We ran vdW-DF3-opt2 on TmPt3 intermetallic (Pm-3m, #221) and found that its ΔH_f is -1.11 eV per atom. Experiment gives it a formation enthalpy of -364.4 kJ/mol (powder, direct synthesis calorimetry).